Simulation summary

vdW-DF-cx run on 4H-silicon carbide(10-10) surface, H-terminated 10.7 Å slab finished: VBM depth below vacuum = 5.10 eV
PBE0 run on GaAl2N3 [P3m1] finished: calculated widest DOS gap near the Fermi level E_F = 5.022 eV, calculated gap between the highest occupied and lowest unoccupied levels = 5.022 eV; vs observed: GaAl2N3 (alloy, P63mc): band gap 4.87 eV (film, optical transmittance and reflectance)
r2SCAN run on MnP-type platinum monogermanide (remark: doubtful: it includes the strain energy of another functional's geometry) finished: ΔE_f = -0.48 eV per atom; vs observed: formation enthalpy -90.79 kJ/mol (direct synthesis calorimetry)
PBEsol run on HgZrS3 [R-3c] finished: C13 = 65.39 GPa, C33 = 95.26 GPa, C44 = 27.50 GPa, ν (Hill average) = 0.362, polycrystalline longitudinal sound velocity = 4.606 km/s, speed of sound (shear waves, polycrystal) = 2.144 km/s
LDA run on Cu3Sn [Pmmn] finished: cell volume per atom = 13.3 A^3/atom; vs observed: volume 14.05 Å³/atom (diffraction)
PBE run on YPd2Sb2(1 0 0) surface [P4/nmm], 6.7 Å thick finished: average nearest-neighbor distance ⟨d_NN⟩ = 2.715 Å, slab thickness d between the centres of the outermost atoms = 5.550 Å, shortest interatomic distance = 2.566 Å
PBEsol run on BeGePAs [R3m], neutral As_Ge center, 28-atom supercell finished: density of electronic states g(E) within roughly 0.4 eV on either side of the Fermi level = 0.144 states/eV per atom
PBE+D4 run on β-tellurium trioxide(11-20) surface, 7.6 Å thick (remark: doubtful: it includes the strain energy of another functional's geometry) finished: E_surf = 1.18 J m⁻²
PBE+D3 run on Bi3SbSeTe5 [Cm] finished: conduction-band effective mass = 0.14 m₀
PET-MAD-S 1.6 (machine-learned potential) run on Ti5C2N3(1 0 0) surface [C2/m], 8.7 Å thick finished: E_surf = 4.37 J m⁻²
r2SCAN run on MnPdGe(10-10) surface [P-62m], 10.2 Å thick finished: work function φ = 4.48 eV
PBE run on TaNbWP3 [Amm2] (remark: doubtful: it includes the strain energy of another functional's geometry) finished: ΔE_f = -0.82 eV per atom